Simulation summary

| Formula | Space group | System | Theory | Remark | Result | expt. |
|---|---|---|---|---|---|---|
| Sn2BiTaO6 | #25 | - | HSE06@PBE | - | theoretical bandgap 2.55 eV | - |
| Au | Fm-3m | +4.5% biaxial strain in the (001) plane | PBEsol | - | theoretical bandgap 0.00 eV | unstrained Au (Fm-3m): band gap 0 eV (a metal, no gap) |
| Co2Pd3Si10 | I4/mmm | +1.6% biaxial strain in the (001) plane | r²SCAN | doubtful | strain-induced change in total energy 2.071 meV/atom | - |
| tetragonal TiH2 | - | - | PBEsol | - | compression modulus 151 GPa | bulk modulus 142 GPa (powder, synchrotron X-ray diffraction to 90 GPa) |
| CdZnV2O7 | C2 | - | PBEsol | - | V/N 12.9 Å³ per atom | - |
| BiNbTe4 | #187 | - | PET-OMat-S (machine-learned potential) | doubtful: it includes the strain energy of another functional's geometry | formation enthalpy -0.11 eV/atom | - |
| TaCuS2 | #186 | - | PBE | - | V/N 16.5 Å³ per atom | - |
| PbB2GeO6 | #148 | biaxially strained by -0.5% in the (0001) plane | PBE | - | cell parameter a 4.822 Å; unit-cell edge length c 16.96 Å; density 5.797 g/cm3; avg. NN distance rNN 1.558 Å; distance from boron to the closest atom in its first coordination shell 1.385 Å; longest B bond length in the first coordination shell 1.385 Å | - |
| ordered Mg0.4Zn0.6Se | #160 | - | MACE-MPA-0 (machine-learned potential) | - | min. optical phonon freq. at Γ (imag. as negative) 31.83 cm⁻¹ | - |
| GdGa2AlO6 | Cm | - | MACE-MPA-0 (machine-learned potential) | - | formation enthalpy -2.61 eV/atom | - |
| Mg3Sn | #221 | - | LDA | - | V/N 21.4 Å³ per atom | - |
| ReSTe | R3m | - | revPBE | - | N(E) within ~0.2 eV of EF 0.750 states/eV per atom; Fermi velocity averaged over the Fermi surface 3.201 10⁵ m/s | - |
| ordered W0.5Mo0.5S2 | #187 | biaxially strained by +1.5% in the (0001) plane | PBE+D3(BJ) | - | me* 0.64 mₑ | - |
| La3Pt3Sb4 | #220 | - | PBEsol+SOC | doubtful: it includes the strain energy of another functional's geometry | formation enthalpy -1.05 eV/atom | - |
| ordered Sr0.75Ca0.25Se | #65 | - | PET-OMAD-S+D3(BJ) (machine-learned potential) | - | min. optical phonon freq. at Γ (imag. as negative) 66.12 cm⁻¹ | - |
| PtCu2 | #12 | - | LDA | - | theoretical bandgap 0.00 eV | - |
| ZrBeSi | #194 | - | CHGNet 0.3.0 (machine-learned potential) | - | V/N 14.8 Å³ per atom | - |
| Pb3Ti2SnO9 | #8 | biaxially strained by +1.5% in the (001) plane | PBE | - | theoretical bandgap 2.20 eV | - |
| Co3Au3Sn2 | #160 | at 2 GPa | LDA | - | relative volume change -1.520 % | - |
| Bi2RuAlO6 | #87 | - | r²SCAN | - | N(E) within ~0.2 eV of EF 0.458 states/eV per atom; spin polarization near the Fermi level -95.24 %; largest local spin magnetic moment μ_spin 0.814 Bohr magnetons | - |
| ordered W0.5Mo0.5O3 | #4 | -1.5% axial strain in the [010] direction | HSE06@PBE | - | theoretical bandgap 3.14 eV | - |
| 1T-HfS2 | - | - | PBE+D3(BJ) | - | V/N 21.5 Å³ per atom | - |
| face-centered cubic Cu | - | - | PBE | - | V/N 12.1 Å³ per atom | volume 11.60 Å³/atom (diffraction) |
| MgO | F-43m | on the lattice of ZnO | HSE06 | - | theoretical minimum direct band gap 5.286 eV | unstrained MgO (Fm-3m): band gap 7.8 eV |